First-principles data

Within r2SCAN, trigonal LaYCN2O2 (space group P3m1) (remark: doubtful) is found to have an average electron effective mass of 0.92 m₀.
LuAlO3 (space group P21/m) was studied in HSE06, where its computed lowest direct band-gap energy E_dir equals 5.509 eV.
Within r2SCAN, w-BN (space group P63mc) (+2.25% shear, axes [1-100] and [11-20]) is found to have a lowest zone-center optical phonon frequency (negative if imaginary) of 486.2 cm-1, an orientationally averaged electronic relative permittivity εr,∞ of 4.464 and a polarization-averaged long-wavelength refractive index of 2.113. In experiments on unstrained BN (cubic), the electronic permittivity is 4.5 (polycrystal, 298 K, hot-pressed compact of crystallites, infrared reflectivity oscillator analysis). In experiments on unstrained BN (phase not stated), the refractive index is 2.1.
cubic NbRuAs (space group F-43m) was studied in PET-MAD-S 1.6 (machine-learned potential), where its lowest zone-center optical phonon frequency (negative if imaginary) equals 198.3 cm-1, its average κL at room temperature equals 28.29 W/m·K and its average lattice thermal conductivity of the isotopically pure crystal at room temperature equals 29.32 W/m·K.
monoclinic TiNbSe4 (space group P2/m) ((001) in-plane biaxial strain of +1%) was studied in HSE06+D3(BJ) (remark: without LO-TO splitting), where its top zone-centre optical mode equals 337 cm-1.
Within r2SCAN, H-phase Ti2AlN ((0001) in-plane biaxial strain of -0.5%) is found to have a V/N of 13.0 Å^3/atom.
Cs2KCuF6 double perovskite was studied in r2SCAN, where its largest on-site spin moment equals 1.227 μB.
orthorhombic Fr2CuAgTiS4 (space group C222) was studied in HSE06, where its computed lowest direct band-gap energy E_dir equals 3.167 eV.
tetragonal Ba3BeN2O (space group P4/mmm) was studied in PBEsol, where its V/N equals 20.0 Å^3/atom.
Within HSE06, rhombohedral InAl3AsBi3 (space group R3m) is found to have a computed band gap of 0.00 eV.
monoclinic HfTaWMo (space group Pm) was studied in r2SCAN, where its formation energy from the elements equals 0.04 eV atom⁻¹.
tetragonal Ag3Te2 (space group P4mm) was studied in HSE06, where its computed band gap equals 0.00 eV.
Within PBEsol, rhombohedral Ba3Y4O9 (space group R3) is found to have a maximum phonon frequency at Γ (simulation cell) of 646.4 cm-1.
CuAu-I-type IrMn (ε_[001] = +1.5%, uniaxial) was studied in vdW-DF-C09, where its magnetization M equals 0.00 μ_B/atom.
Within HSE06+D3(BJ), trigonal ZrSn2S3Se3 (space group P3m1) (ε_[11-20] = +0.75%, uniaxial) (remark: without LO-TO splitting) is found to have a top zone-centre optical mode of 347 cm-1.
CsAgPo (space group P4/nmm) (+3% biaxial strain in the (001) plane) was studied in r2SCAN, where its elastic strain energy equals 5.977 meV per atom and its mean biaxial stress (tension positive) equals 0.844 GPa.
Within AM05, orthorhombic NiPtCuAl (space group Pmmm) is found to have a D(E) averaged from about 0.2 eV below to about 0.2 eV above EF of 0.273 states/eV per atom.
Within LDA, tetragonal Be4CdTe5 (space group I-4m2) is found to have a formation energy from the elements of -0.32 eV atom⁻¹.
Within r2SCAN, Hf3MoCN3 (space group Amm2) is found to have a computed band gap of 0.00 eV.
rhombohedral ordered Hg0.2Mg0.8S0.2Te0.8 (space group R3m) was studied in SOGGA, where its directionally averaged hole effective mass (harmonic mean) equals 0.200 m₀.
Ni7PdSi4 (space group I-42m) was studied in PET-OMat-S (machine-learned potential) (remark: without LO-TO splitting), where its top zone-centre optical mode equals 412 cm-1.
hexagonal Ti6HfAl (space group P-6m2) ((0001) in-plane biaxial strain of +0.5%) was studied in HSE06, where its computed band gap equals 0.00 eV.
Within HSE06, orthorhombic Cu2GeS3 (space group Imm2) (ε_[001] = -1.2%, uniaxial) (remark: doubtful) is found to have a computed band gap of 0.73 eV. Experiment gives unstrained Cu2GeS3 (Cc) a band gap of 1.59 eV (exciton photoluminescence).
Within r2SCAN, tetragonal GeSe2 (space group I4/mcm) (at the lattice parameters of PbSe2) (remark: doubtful: differences from other cells or methods may come from unequal k-meshes, smearings or other settings) is found to have a lowest zone-center optical phonon frequency (negative if imaginary) of -136.8 cm-1.
hexagonal GaP (space group P63/mmc) was studied in r2SCAN, where its crystal density equals 4.944 g/cm^3, its average distance from each atom to its closest neighbor equals 2.567 Å, its a-axis length equals 3.595 Å, its c-axis length equals 6.042 Å and its min. NN distance for Ga equals 2.567 Å. Experiment gives GaP (cubic -43m, F-43m) a density of 4130 kg/m³.
Within r2SCAN, hexagonal BaCaOS (space group P63mc) is found to have a V/N of 26.0 Å^3/atom.
hexagonal TiAs (space group P63/mmc) (ε_[11-20] = +4.5%, uniaxial) was studied in LAK, where its V/N equals 18.1 Å^3/atom.
Within HSE06, cubic Pd2CuAs (space group Fm-3m) is found to have a computed band gap of 0.00 eV.
rhombohedral ordered PbSi1.5Ge0.5C2 (space group R3m) (external pressure of 6 GPa) was studied in OFR2, where its V/N equals 14.7 Å^3/atom.
Within PET-OMat-S (machine-learned potential), Sc6In3P2N (space group C2/m) is found to have a formation energy from the elements of -1.00 eV atom⁻¹.
Within MS-PBEl, WZrC2 (space group P-6) is found to have a formation energy from the elements of 0.06 eV atom⁻¹.
Within HISS, Li3YSc2S3Te3 (space group P31m) is found to have a V/N of 24.6 Å^3/atom.